DFT results

| compound | symmetry | system | expt. | method | remark | result |
|---|---|---|---|---|---|---|
| Hf₂Ti₃Si₄ (101) surface | P2₁/c, no. 14 | - | - | r²SCAN | - | specific surface energy 2.4 J/m^2 |
| YAl₃N₄ | Cm, no. 8 | Mg substitutional on Al | - | the study of a defect (r²SCAN, against HSE06's band edges) | - | defect formation energy at mid-gap under the most favorable growth conditions 0.12 eV |
| BiSeS₅ | P1, no. 1 | - | - | r²SCAN+rVV10 | - | density 3.74 g/cc; decomposition energy ΔE_d (compound minus competing phases) 140 meV atom⁻¹; E_coh 2.97 eV per atom |
| Pd₃S₈ | R3̄, no. 148 | - | - | r²SCAN+rVV10 | - | bulk modulus K 81 GPa |
| Zn2Ta2O7 | C2/m | - | - | HSE06 | - | calculated E_g (direct) 5.34 eV; density 6.72 g/cc; decomposition energy ΔE_d (compound minus competing phases) 88 meV atom⁻¹ |
| Ag₂MgSiS₄ | I4̄2m, no. 121 | - | - | r²SCAN | - | formation energy E_f of the most favorable swap defect between two different elements 0.26 eV |
| Sc₃SiSe₂ | Immm, no. 71 | - | - | r²SCAN | - | density 4.33 g/cc; decomposition energy ΔE_d (compound minus competing phases) -1 meV atom⁻¹; E_coh 5.17 eV per atom; D(E_F) 0.32 per eV per atom |
| LaMgSi₂ (116) surface | I4₁/amd, no. 141 | - | - | r²SCAN | - | work function φ 3.8 eV |
| Zr₅ZnSn₃ | P6₃/mcm, no. 193 | - | - | r²SCAN | - | modulus of elasticity in shear 74 GPa; Young's modulus E 183 GPa |
| Mg₂ZnS₃ | Cc, no. 9 | Bi substitutional on S | - | the study of a defect (r²SCAN, against HSE06's band edges) | - | defect formation energy at mid-gap under the most favorable growth conditions 2.35 eV |
| AlGeSe | R3̄m, no. 166 | Zn substitutional on Al | - | a hydrogen-like model (on r²SCAN+rVV10's band mass) | a hydrogen-like estimate | E_A − E_V 0.06 eV; ionisation energy of the defect's deepest level with respect to the closer band edge 0.06 eV |
| Cu2TiTe3 | C2/m | - | - | r²SCAN | - | modulus of elasticity in shear 28 GPa; Young's modulus E 69 GPa |
| Cu₂₃Ag₁₇ | P1, no. 1 | - | - | r²SCAN | - | modulus of elasticity in shear 30 GPa; Young's modulus E 83 GPa |
| Ta₄VGe₃ (112) surface | I4/mcm, no. 140 | - | - | r²SCAN | - | specific surface energy 2.1 J/m^2 |
| Cu8Hg3TaSi4Te8Se8 | C2 | - | - | r²SCAN+rVV10 | - | density 6.42 g/cc; decomposition energy ΔE_d (compound minus competing phases) 146 meV atom⁻¹; E_coh 3.43 eV per atom; D(E_F) 0.08 per eV per atom |
| Ca4MnO5 | C2/m | (31-2) surface | - | r²SCAN+U | - | ionization energy 3.4 eV |
| ZrSn₂ | Fddd, no. 70 | - | - | r²SCAN | - | density 7.98 g/cc; decomposition energy ΔE_d (compound minus competing phases) -45 meV atom⁻¹; E_coh 4.51 eV per atom; D(E_F) 0.34 per eV per atom |
| Sb₂Se₂S | R3̄m, no. 166 | - | Sb2Se2S (alloy, Pnma): band gap = 1.25 eV (nanostructure, optical absorption) | HSE06 | - | calculated band-gap energy 0.2 eV |
| Sc₄Ni₃Rh | Pmmm, no. 47 | - | - | r²SCAN | - | ΔH_f -0.6 eV per atom |
| InSbS₃ | Cmc2₁, no. 36 | - | - | DD-RSH-CAM with spin-orbit coupling | - | calculated DD-RSH-CAM E_g(min. direct) − E_g(fundamental) 0.64 eV |
| murdochite-type Ni₆MnO₈ | Fm3̄m, no. 225 | - | - | r²SCAN+U+rVV10 | - | ΔH_f -1.4 eV per atom |
| K₂ZnSiTe₄ (110) surface | I4̄2m, no. 121 | - | - | r²SCAN+rVV10 | - | ionization energy 3.2 eV |
| Ca₁₆Zr₁₅VO₄₈ | P1̄, no. 2 | - | - | r²SCAN0 | the magnetic order is undecided | max. atomic moment 0.81 μ_B; saturation magnetic polarisation J_s 0.01 T |
| Y(CO3)F | P-62c | - | - | an estimate of Ce³⁺'s light (r²SCAN+U ΔSCF and a learned potential's force constants, scaled to measurement) | - | predicted energy of the 5d–4f luminescence of Ce³⁺ 4.43 eV |